Crystal; Symmetry; System; lab value; Functional; Remark; Result
CaInLiY; F4̄3m, #216; -; -; HSE12s+SOC; -; B0 39 GPa
GeHfO₈Sn₂; P2/m, #10; -; -; DFT-PBEsol; -; formation energy -2.21 eV per atom
C₂La₃; P3̄m1, #164; -; -; rev-vdW-DF2; -; V/N 24.8 Å³/atom
Cr₂NiPt₅; I4/mmm, #139; -; -; DFT-PBEsol; -; formation energy -0.20 eV per atom
CuLuO₂; P6₃/mmc, #194; -; -; HLE16; -; "mean electronic dielectric constant ε∞ 3.561; n∞ (orientational average) 1.887; birefringence Δn (ne − no) -0.077"
anatase TiO2; I41/amd; -; "TiO2 (I41/amd): thermal conductivity 13.9 W/(m K) (film, 345 nm, in the basal plane, 295 K, beam-offset time-domain thermoreflectance); TiO2 (anatase, I41/amd): thermal conductivity 5.7 W/(m K) (300 nm polycrystalline sputtered film, through-thickness, electrical conductivity below 3 S/m, pulsed light heating thermoreflectance)"; DFT-PBEsol; -; "lowest optical-branch frequency at the BZ center (negative for an imaginary mode) 134.6 cm^-1; average lattice thermal conductivity at room temperature 9.731 W m-1 K-1; 300 K lattice thermal conductivity (LTC) transverse to the c axis 11.82 W m-1 K-1; average κL at room temperature (isotopically pure) 9.761 W m-1 K-1"
TaIrGe; F-43m; +2% biaxial strain in the (110) plane, other dimensions held; -; DFT-HSE06; -; computed lowest direct bandgap 2.313 eV
Ta2WSnSe8; P3m1; -; -; optB88-vdW; -; V/N 23.5 Å³/atom
MAX-phase CGaV₂; -; -; a = 2.93, c = 12.84 Å (MAX phase), density 6.39 g/cm³ (theoretical density from lattice parameters); DFT-r2SCAN; -; "a-axis lattice constant 2.917 Å; unit-cell edge length c 12.79 Å; mass per unit volume 6.471 g/cm3; nearest-neighbor distance averaged over all atoms 2.180 Å; shortest bond length from Ga to its first coordination sphere 2.692 Å; longest Ga bond length in the first coordination shell 2.917 Å"
Mg₂S₃TeZn₂; Amm2, #38; -3.6% uniaxial strain parallel to [010]; -; PBE0+SOC; -; "computed lowest direct bandgap 2.614 eV; total energy per atom referenced to zero strain 6.870 meV per atom; uniaxial stress (+ tensile, − compressive) -2.621 GPa"
manganese germanium nitride; P6₃/mmc, #194; using the CoGeN₂ cell parameters; unstrained MnGeN2 (phase not stated): ordered moment 4.8 μB (for Mn, 4.2 K); PBEsol+SOC; -; "N(E) within ~0.2 eV of EF 0.432 states/eV per atom; max. atomic spin moment ms 2.331 μ_B; maximum on-site orbital magnetic moment (absolute value) 0.012 μ_B"
rhombohedral barium metatitanate; -; +1% biaxial strain parallel to (101̄0); unstrained BaTiO3 (R3m): highest zone-centre phonon 522 cm⁻¹ (single crystal, Raman scattering); DFT-PBEsol; without LO-TO splitting; highest phonon wavenumber at q = 0 (without LO–TO splitting) 525 cm^-1
Ba₂CInSr; P4/mmm, #123; using the Ba₂SrInO cell parameters; -; DFT-r2SCAN; -; "nearest-neighbor distance averaged over all atoms 2.891 Å; average C-site bond length (6 nearest neighbors) 2.708 Å"
GeNiZr₂; P2₁/m, #11; -; -; HSEsol; -; computed Eg 0.00 eV
AlGa₄P₆Tl; P3m1, #156; -; -; DFT-PBEsol; doubtful; me* 0.26 mₑ
ZrTiS4Br4; C2; -; -; HSE12s+SOC; -; computed Eg 2.16 eV